Calculated properties

At the r2SCAN level, CMoN3TaV2 (No. 156) shows a N(EF) of 0.257 states/eV per atom.

At the PBEsol level, ordered In0.75Al0.25P (No. 121) shows an energy relative to the ordered P-4m2 structure of -5.925 meV per atom.

According to MS2, LaLuO3 (lanthanum lutetium oxide) (No. 156) has a computed band gap Eg of 4.29 eV. When LaLuO3 (perovskite, Pnma) is measured, the optical gap is 5.6 eV.

According to PET-OMat-S (machine-learned potential), ordered AlP0.5As0.5 (No. 160) (+1% biaxial strain parallel to (0001)) has an elastic strain energy of 2.291 meV per atom and an average in-plane stress (σxx + σyy)/2 (tensile > 0) of 1.617 GPa.

At the PBE level, normal spinel Mg2SnO4 (Fd-3m) shows a lattice constant a of 8.666 angstrom, a mass density of 4.721 g cm⁻³ and an average nearest-neighbor distance ⟨dNN⟩ of 2.025 angstrom. Measurements on Mg2SnO4 (Fd-3m) find a = 8.6 Å (H1_1 (spinel type), diffraction) and a density of 4.74 g/cm³.

According to r2SCAN, BaSnF6 (barium hexafluorostannate) (No. 148) (-0.75% biaxial strain parallel to (0001)) has an elastic strain energy of 1.055 meV per atom and an average in-plane stress (σxx + σyy)/2 (tensile > 0) of -0.842 GPa.

According to LDA, Ga2AlN3 (I-4m2) has a shear modulus (VRH average) of 115.1 GPa, a Hill-averaged Young's modulus of 289.7 GPa, a c11 of 390.5 GPa, a c12 of 56.41 GPa and a c13 of 155.8 GPa.

According to LDA, Ge3Sn3N8 (Pm) has an average nearest-neighbor distance at the 4-coordinate Sn site of 1.994 angstrom.

According to r2SCANh, ordered Hf0.75Zr0.25O2 (No. 12) (-3% biaxial (001) strain at constant perpendicular cell length) has a computed Eg (direct) of 5.645 eV.

According to PW91, F5InOSb (No. 12) has an electron effective mass of 0.39 m_e.

According to LDA, intermetallic PtFeNi6 (No. 65) (remark: doubtful: it includes the strain energy of another functional's geometry) has a formation energy from the elements of -0.04 eV per atom.

According to HSE06, GaN2Sb (No. 156) has a computed band gap Eg of 0.63 eV.

According to PBE, delafossite CuInO2 (R-3m) (-1.6% biaxial strain in the (10-10) plane) has a lattice constant a of 3.388 angstrom, a length of lattice vector c of 17.24 angstrom, a mass density of 6.216 g cm⁻³, an average nearest-neighbor distance ⟨dNN⟩ of 1.922 angstrom, a minimum first-shell distance around In of 2.192 angstrom and a distance from indium to the furthest atom in its first coordination sphere of 2.222 angstrom. As measured, unstrained CuInO2 (3-layer polytype, R-3m) has a = 3.29, c = 17.39 Å (powder).

At the PBEsol level, ScGaAl2Sb4 (Cm) (remark: doubtful) shows a harmonic average of the effective mass of holes over crystal directions of 0.377 m_e.

According to PBEsol, intermetallic Ca3Mg3Gd2 (No. 166) has a lattice constant a of 5.592 angstrom, a length of lattice vector c of 27.45 angstrom, a mass density of 3.402 g cm⁻³, an average nearest-neighbor distance ⟨dNN⟩ of 3.247 angstrom, a minimum first-shell distance around Ca of 3.381 angstrom and a distance from calcium to the furthest atom in its first coordination sphere of 3.823 angstrom.

According to PET-OMat-S (machine-learned potential), ordered Ti0.5Hf0.5RuN (No. 99) has a minimum optical phonon frequency ω_min at the Γ point (imaginary modes negative) of -325.9 cm^-1.

According to GLLB-SC, ordered Si0.25Ge0.75O2 (No. 5) ([010] axis strained uniaxially by +1%) has a harmonic average of the effective mass of holes over crystal directions of 3.169 m_e.

According to PBEsol+U, MnGa2O4 (manganese gallate) (No. 227) has a computed Eg (direct) of 1.871 eV.

At the r2SCAN level, ordered Ga0.5Al0.5BN2 (No. 38) ([100] axis strained uniaxially by -1%) shows a harmonic average of the effective mass of holes over crystal directions of 0.627 m_e, an elastic strain energy of 1.389 meV per atom and a uniaxial stress (+ tensile, − compressive) of -5.212 GPa.

According to SevenNet-0 (machine-learned potential), intermetallic GdZnTl (No. 194) (+0.8% biaxial strain parallel to (0001)) has a volume per atom of 24.1 Å³ per atom.

According to GFN1-xTB (tight binding), PbGe15 (P3m1) has a computed band gap Eg of 0.00 eV.

At the PBEsol level, ordered Hf0.5Zr0.5Se2 (No. 14) shows a computed band gap Eg of 0.00 eV.

According to PBEsol, zabuyelite (lithium carbonate) (No. 15) (+0.8% biaxial strain parallel to (001)) has a volume per atom of 9.7 Å³ per atom. Measurements on unstrained Li2CO3 (C2/c) find a volume of 9.74 Å³/atom (diffraction).

According to PBE+D3, α-sodium aluminum hydride (-3% biaxial strain parallel to (001)) has a computed Eg (direct) of 4.724 eV.

According to PBE+D3(BJ), rock-salt RbBr (Fm-3m) has a formation energy from the elements of -2.01 eV per atom. As measured, RbBr (Fm-3m) has a formation enthalpy of -394.6 kJ/mol (cubic, 298 K).

At the PBE level, hafnium titanium vanadium nitride (Hf2TiVN4) (No. 10) (-2.4% biaxial (001) strain at constant perpendicular cell length) shows an average nearest-neighbor distance ⟨dNN⟩ of 2.145 angstrom, a minimum first-shell distance around Hf of 2.189 angstrom and a distance from hafnium to the furthest atom in its first coordination sphere of 2.197 angstrom.

At the PBE level, magnesium tin telluride (Mg2SnTe3) (No. 71) (remark: doubtful: so small a gap may close between the k-points) shows a computed band gap Eg of 0.05 eV.

According to PBE, CGeO4 (No. 216) has a K0 of 152 GPa.

According to MACE-MPA-0 (machine-learned potential), strontium hafnium titanium oxide (Sr3HfTi2O9) (No. 65) (+2% biaxial strain parallel to (001)) has an elastic strain energy of 10.62 meV per atom and an average in-plane stress (σxx + σyy)/2 (tensile > 0) of 6.281 GPa.

At the HSEsol level, ordered PbSe0.2Te0.8 (No. 139) shows a computed band gap Eg of 0.89 eV.

At the GFN1-xTB (tight binding) level, AsGa2InP2 (No. 44) shows a volume per atom of 23.6 Å³ per atom.

At the MACE-MPA-0 (machine-learned potential) level, NbZrTi2O8 (Pmm2) shows a formation energy from the elements of -3.01 eV per atom.